First-principles data

Q: What does GGA-PBEsol give for In$_2$GaAl$_3$Sb$_5$As (Cm, no. 8) (remark: doubtful: the gap is so narrow that the bands may be inverted)?
A: The mean electron mass is 0.03 m_e.

Q: What does DFT-LDA give for beta-manganese pyrovanadate?
A: The largest spin moment on one atom is 3.518 μB.
In experiments on Mn2V2O7 (alpha, triclinic, P-1), the ordered moment is 5.19 μB (single crystal, for Mn, 4 K, single-crystal neutron diffraction refinement).

Task: estimate the revPBE result for a (0 0 1) slab of SrSi$_2$ (strontium disilicide) (P4$_1$32, no. 213) (8.2 Å thin film) (remark: doubtful: it includes the strain energy of another functional's geometry).
Answer: surface energy 0.74 J/m2

Task: estimate the GGA-PBE result for a (1 0 0)-oriented LaCu$_2$Si$_2$ surface (I4/mmm, no. 139) (8.2 Å thin film).
Answer: work function 3.84 eV

Q: What does DFT-LDA give for Ge$_2$SiC (R3m, no. 160)?
A: The lattice constant a is 3.531 Å and the lattice constant c is 17.87 Å.

Task: estimate the GGA-PBEsol result for ordered In$_{0.6}$Ga$_{0.4}$As (Imm2, no. 44) (remark: doubtful).
Answer: elastic Debye temperature 268.0 K

Task: estimate the PET-OMat-S (machine-learned potential) result for ScAuGe (F-43m).
Answer: bulk modulus 102 GPa

Task: estimate the RPBE result for substitutional Ag on the Au site (next to 4 Au and 8 Pt) in Pt$_5$Au$_3$ (I4/mmm, no. 139) (substituted fraction x = 1/12).
Answer: density of states within about 0.4 eV of the Fermi level 0.898 states/eV per atom